Simulation summary

According to DFT (PBEsol), Cr$_2$VN$_3$ (P$\bar{6}$m2) has a volume per atom of 8.0 Å³ per atom.
At the rev-vdW-DF2 level, LiKTe (P4/nmm) (-1.5% biaxial strain in the (001) plane) shows a volume per atom of 28.9 Å³ per atom. In the lab, unstrained LiKTe (P4/nmm) shows a volume of 30.12 Å³/atom (diffraction).
At the PET-MAD-S 1.6 (machine-learned potential) level, ZrOs2 (P63/mmc) (+2.4% biaxial strain in the (0001) plane) shows a volume per atom of 17.2 Å³ per atom. In the lab, unstrained ZrOs2 (P63/mmc) shows a volume of 16.57 Å³/atom (diffraction).
According to PET-MAD-S 1.6 (machine-learned potential), Cu2ZnSnSe4 (I-42m) has a volume per atom of 23.2 Å³ per atom. Experiment gives it a volume of 22.93 Å³/atom (diffraction).
At the r2SCAN meta-GGA level, PbTeO$_3$ (P2$_1$/m) (+1% uniaxial strain along [010]) shows a volume per atom of 17.7 Å³ per atom. Measurements on unstrained PbTeO3 (C2/c) find a volume of 17.79 Å³/atom (diffraction).
According to PET-OMat-S (machine-learned potential), NdRh3C (Pm-3m) ((001)-plane biaxial strain: +1.5%) has a volume per atom of 15.3 Å³ per atom.
At the PET-OMat-S+D3(BJ) (machine-learned potential) level, NbTaSb$_2$ (P1) (P1 order) shows a volume per atom of 20.8 Å³ per atom.
According to rigid-ion Morse (force field), BaSr2Zr3O9 (P4/mmm) has a volume per atom of 14.5 Å³ per atom.
According to DFT (PBE), SnIn$_3$Cu$_2$Au$_2$ (Pmm2) has a volume per atom of 20.3 Å³ per atom.
According to DFT-LDA, B2 ZnAu has a volume per atom of 14.9 Å³ per atom. In the lab, it shows a volume of 15.48 Å³/atom (diffraction).
According to PBE+D3(BJ), GaInSe$_2$ (R3m) has a volume per atom of 26.7 Å³ per atom.
At the DFT (PBE) level, InGaN2 (Pmn21) (+1% biaxial strain in the (001) plane) shows a volume per atom of 14.0 Å³ per atom.
At the AM05 level, Mn3Sn (P63/mmc) (spins alternating (0001) planes) shows a volume per atom of 13.2 Å³ per atom.
According to r2SCAN meta-GGA, cubic CdF$_2$ (at 12 GPa) has a volume per atom of 12.1 Å³ per atom. In the lab, CdF2 (Fm-3m) at ambient pressure shows a volume of 13.03 Å³/atom (diffraction).
At the DFT (PBEsol) level, Ti2MoPtSi4 (Pm) (at 8 GPa) shows a volume per atom of 14.0 Å³ per atom.
According to MACE-MPA-0 (machine-learned potential), AlGa$_2$In$_2$As$_5$ (Cm) (+1.5% uniaxial strain along [001]) has a volume per atom of 26.0 Å³ per atom.
According to MACE-MPA-0 (machine-learned potential), Cd2MgZnTe4 (P2221) has a volume per atom of 34.4 Å³ per atom.
At the DFT (PBEsol) level, KAlZr2O6 (Amm2) shows a volume per atom of 18.0 Å³ per atom.
According to PET-OMAD-S (machine-learned potential), W2MoO9 (Cmmm) (-0.75% uniaxial strain along [010]) has a volume per atom of 14.9 Å³ per atom.
According to r2SCAN meta-GGA, M'-type TaDyO$_4$ has a volume per atom of 12.3 Å³ per atom. In the lab, it shows a volume of 12.36 Å³/atom (diffraction).
According to PET-OMat-S+D3(BJ) (machine-learned potential), TiBi$_2$HgO$_6$ (P4mm) (at 6 GPa) has a volume per atom of 14.2 Å³ per atom.
According to rigid-ion Morse (force field), Fe$_4$ZnCaO$_8$ (R3m) (-3% uniaxial strain along [1-100]) has a volume per atom of 10.8 Å³ per atom.
At the PET-MAD-S 1.6 (machine-learned potential) level, TaTi$_2$HfSi$_8$ (Pm) shows a volume per atom of 14.7 Å³ per atom.
At the SevenNet-l3i5 (machine-learned potential) level, Al2Nb (P6/mmm) shows a volume per atom of 16.3 Å³ per atom.